DFT results

formula & symmetry & case & method & remark & computed energy gap [eV] & experiment \\
\hline
ZB gallium(III) arsenide & - & - & HSE06 & - & 1.28 & band gap = 1.4 eV (zincblende) \\
trigonal Au7Ba2Pb12 & P-3 & - & r2SCAN & - & 0.00 & - \\
monoclinic AgAuO2 & P21/c & - & G0W0 with spin-orbit coupling & - & 1.62 & - \\
rhombohedral GeInNi3S2 & R-3m & - & r2SCAN & - & 0.00 & - \\
orthorhombic BiMg2O6P & Cmcm & - & HSE06 & - & 5.11 & - \\
triclinic FeH14Si15 & P1 & - & HSE06 & - & 2.21 & - \\
monoclinic Be3Cd8O11 & Cc & - & HSE06 & - & 1.98 & - \\
cubic Al2As8Cd3Sn3 & I-43m & - & HSE06 & - & 0.42 & - \\
monoclinic Ba9Ni4O27Sn5 & Cm & - & HSE06 & - & 3.30 & - \\
tetragonal F2Se3Zn4 & I41/amd & - & HSE06 & - & 2.96 & - \\
monoclinic potassium disilicate (K2Si2O5) & P21/c & - & HSE06 & - & 6.09 & - \\
tetragonal BiMgO6Sb & P42nm & - & HSE06 & - & 1.86 & - \\
cubic AlB31N32 & P-43m & - & HSE06 & - & 5.67 & - \\
Pm31YbN31S & P-1 & - & HSEsol & 4f levels left out & 0.00 & - \\
tetragonal Bi6Br8Cu2O8Th & I4/mmm & - & HSE06+D3 & - & 1.69 & - \\
monoclinic KS4 & C2 & - & HSE06 & - & 2.39 & - \\
monoclinic Li3NaO12V4 & C2 & - & HSE06 & - & 4.66 & - \\
tetragonal I2La2O7Ta2 & P42/m & - & r2SCAN & - & 1.65 & - \\
Cs2Rb6K6Si4Te3F24 & R-3m & - & HSE06 & - & 3.00 & - \\
trigonal Li4Mg2SiTe2 & P-3m1 & - & r2SCAN & - & 1.16 & - \\
trigonal HgO6Sb2 & P-31m & start: r²SCAN & GW (G0W0 from r²SCAN) & - & 2.53 & - \\
monoclinic BNaO5Te & C2/c & - & DD-RSH-CAM with spin-orbit coupling & - & 5.76 & - \\
tetragonal CsF18K5Mg6 & P4/mmm & - & r²SCAN+rVV10 & - & 8.06 & - \\
trigonal HgMo2Te4 & P-3m1 & - & HSEsol & - & 1.23 & - \\
orthorhombic F7Pb2Sb & Fmm2 & - & HSE06 & - & 5.83 & - \\
triclinic uranyl sulfate (UO2(SO4)) & P-1 & - & HSE06 & - & 4.27 & - \\
triclinic BaBiK12S25Y13 & P1 & - & HSE06 & - & 1.93 & - \\
rhombohedral Ba3In2O6 & R-3c & - & HSE06 & - & 4.03 & Ba3In2O6 (tetragonal, I4/mmm): band gap = 2.8 eV (powder) \\
monoclinic CoO3Zn & C2/c & - & HSE06 & - & 2.00 & - \\
monoclinic Mg3Se2Te & Cc & - & DD-r²SCANH with spin-orbit coupling & - & 3.96 & - \\
monoclinic Ni2P31Si17Zn14 & P2 & - & r²SCANh & - & 0.57 & - \\
tetragonal LuSb2Sc & I41/amd & - & r²SCAN+rVV10 & - & 0.00 & - \\